Simulation summary

formula; symmetry; system; experiment; theory; remark; magnetic moment [Bohr magnetons per atom]
InNiBr3; Pnma, orthorhombic; -; -; DFT-PBE; -; 0.4
CoCu3; P63/mmc, hexagonal; -; -; DFT (LDA); -; 0.3
CaNdV2O5; P4/mmm, tetragonal; at the lattice parameters of BaNdV2O5; -; DFT-PBEsol; doubtful: the cells may be in different spin or electronic states, so their differences needn't come from the stated change; 0.4
Mn3CoSi4; R3, rhombohedral; -; -; DFT-r2SCAN; -; 0.8
MnFe7; P2/m; +1% biaxial strain in the (001) plane; -; DFT (LDA); -; 2.0
MnSnN2; P3m1, trigonal; +1.5% biaxial strain parallel to (0001); -; rev-vdW-DF2; -; 0.6
Rb2MnF4; I4/mmm; -; -; mBJ; -; 0.0
potassium hexafluoromolybdate(III); Fm-3m, cubic; 10 GPa; -; DFT-PBEsol; -; 0.3
chromium(III) telluride; R-3, rhombohedral; -1% biaxial strain parallel to (11-20); unstrained CrTe1.5 (alloy, P-31c): saturation moment per atom 0.72 μB (5 K, magnetisation isotherm); DFT-PBEsol; -; 1.2
Co2Pt2SiGe; P3m1; -; -; DFT-PBE; -; 0.2
Co5Ni; P2/m, monoclinic; (001)-plane biaxial strain: +1.5%, cell clamped out of plane; -; WC; -; 1.5
HMnO2; Cmcm, orthorhombic; -; -; DFT-PBEsol; -; 1.0